Crystal, Space group, System, Theory, Remark, Result, expt.
2H-tungsten diselenide, -, -, BEEF-vdW, -, computed maximum gap around the Fermi energy 1.013 eV; computed E_gap (HOMO-LUMO) 1.013 eV, band gap = 1.2 eV (n-type)
Ga2STe2, Imm2, "neutral Ga-on-Te antisite, 35-atom cell", PBEsol, -, computed maximum gap around the Fermi energy 0.933 eV; computed E_gap (HOMO-LUMO) 0.000 eV, -
8H-SiC, P63mc, "Pb substituting for Si (site 2 of 4), 12.5% Pb", mTASK, -, computed maximum gap around the Fermi energy 0.323 eV; computed E_gap (HOMO-LUMO) 0.323 eV, "undoped SiC (8H, P63mc): band gap = 2.86 eV (indirect, exciton gap)"
ilmenite-type LiNbO3, R-3, -, LDA+U, -, computed maximum gap around the Fermi energy 3.878 eV; computed E_gap (HOMO-LUMO) 3.878 eV, "LiNbO3 (phase not stated): band gap = 4.19 eV (6 K, indirect, optical absorption)"
Sr2Sb2O2S3, No. 12, "nitrogen dopant on a sulfur site (NS) (10-fold site), 1/9 substitution", HSE06, -, computed maximum gap around the Fermi energy 1.202 eV; computed E_gap (HOMO-LUMO) 0.000 eV, "undoped Sr2Sb2O2S3 (P21/c): band gap = 2.44 eV (powder, diffuse reflectance)"
ordered BiSbSe0.5Te2.5, No. 12, -, r²SCAN+rVV10, -, computed maximum gap around the Fermi energy 0.371 eV; computed E_gap (HOMO-LUMO) 0.371 eV, -
anticotunnite lithia, -, "rhenium dopant on a lithium site (ReLi) (3-fold site), Re doping level: 6.25%", MN15, doubtful, computed maximum gap around the Fermi energy 4.483 eV, undoped Li2O (Fm-3m): band gap = 8.0 eV
wurtzite gallium(III) nitride, No. 186, -, r²SCAN0, -, computed maximum gap around the Fermi energy 4.160 eV; computed E_gap (HOMO-LUMO) 4.160 eV, "band gap = 3.45 eV (298 K, direct)"
Sr2TlSbO6, No. 148, "aluminum dopant on a thallium site (AlTl), 1/4 substitution", DSH, -, computed maximum gap around the Fermi energy 3.570 eV; computed E_gap (HOMO-LUMO) 3.570 eV, -
CsNaPH, No. 156, "magnesium dopant on a sodium site (MgNa), 1/9 substitution", PBEsol+D3(BJ), -, computed maximum gap around the Fermi energy 0.658 eV; computed E_gap (HOMO-LUMO) 0.000 eV, -
Pb4SnS4Se, Cm, "neutral S vacancy (site 1 of 4), 30-atom cell", LDA, -, computed maximum gap around the Fermi energy 0.329 eV; computed E_gap (HOMO-LUMO) 0.329 eV, -
Sn2Ge3Si7, No. 8, -, r2SCAN, -, computed maximum gap around the Fermi energy 0.436 eV; computed E_gap (HOMO-LUMO) 0.436 eV, -
cubic perovskite potassium tantalum oxide, -, -, DD-r²SCANH, -, computed maximum gap around the Fermi energy 4.205 eV; computed E_gap (HOMO-LUMO) 4.205 eV, band gap = 3.5 eV (perovskite)
MgCN2 (magnesium cyanamide), No. 166, "palladium dopant on a magnesium site (PdMg), 1/16 substitution", PBEsol+SOC, -, computed maximum gap around the Fermi energy 2.037 eV; computed E_gap (HOMO-LUMO) 0.652 eV, -
ReCl3, R-3m, "S substituting for Cl (site 3 of 3), 1 in 18", rVV10, doubtful, computed maximum gap around the Fermi energy 0.423 eV, -
4H-tin(IV) sulfide, -, "cadmium dopant on a tin site (CdSn), 1/18 substitution", r²SCAN+D3(BJ), -, computed maximum gap around the Fermi energy 1.081 eV; computed E_gap (HOMO-LUMO) 0.118 eV, "undoped SnS2 (4-layer polytype, P63mc): band gap = 2.22 eV (optical absorption)"
RbIO2F2 (rubidium difluoroiodate), No. 29, "neutral oxygen monovacancy (VO) (2-fold site), 24 atoms per supercell", HISS, -, computed maximum gap around the Fermi energy 4.856 eV; computed E_gap (HOMO-LUMO) 4.856 eV, -
K2GeSe3, No. 2, "silver dopant on a potassium site (AgK) (site 1 of 2), 1/12 substitution", HSE06, -, computed maximum gap around the Fermi energy 2.441 eV; computed E_gap (HOMO-LUMO) 2.441 eV, -
Sc2PbHfO6, No. 146, "manganese dopant on a scandium site (MnSc) (site 2 of 2), 1/8 substitution", DD-RSH-CAM, -, computed maximum gap around the Fermi energy 3.368 eV; computed E_gap (HOMO-LUMO) 0.000 eV; cell spin magnetic moment 4 μ_B; highest spin magnetic moment among all atomic sites 3.958 μ_B, -
beta-KP2SbSe6, P21, "neutral Se-on-Sb antisite, 40-atom cell", HSE06, -, computed maximum gap around the Fermi energy 1.269 eV; computed E_gap (HOMO-LUMO) 1.085 eV; cell spin magnetic moment 1 μ_B; highest spin magnetic moment among all atomic sites 0.268 μ_B, -
PbBi3Fe3TiO12, No. 1, "neutral oxygen monovacancy (VO) (site 6 of 12), 40 atoms per supercell", HSE06, not the ground state, computed maximum gap around the Fermi energy 1.227 eV; computed E_gap (HOMO-LUMO) 0.496 eV; cell spin magnetic moment 28 μ_B; highest spin magnetic moment among all atomic sites 3.998 μ_B, -
Ba2Lu2O5, No. 46, "nitrogen dopant on an oxygen site (NO) (site 1 of 3), 1/20 substitution", r2SCAN, doubtful, computed maximum gap around the Fermi energy 2.071 eV, -
ScInS3, No. 9, "phosphorus dopant on a sulfur site (PS) (next to 2 In and 1 Sc), 1/18 substitution", HSE06+D3(BJ), doubtful, computed maximum gap around the Fermi energy 1.160 eV, -
InAl2BN4, P-42m, "neutral Li interstitial, 64-atom cell", HSE06, -, computed maximum gap around the Fermi energy 3.258 eV; computed E_gap (HOMO-LUMO) 0.000 eV, -